Computed values

Crystal	Space group	Functional	Mean atomic volume [Å^3/atom]	experiment
zinc-blende GaP	F-43m	LDA	20.1	volume 20.24 Å³/atom (diffraction)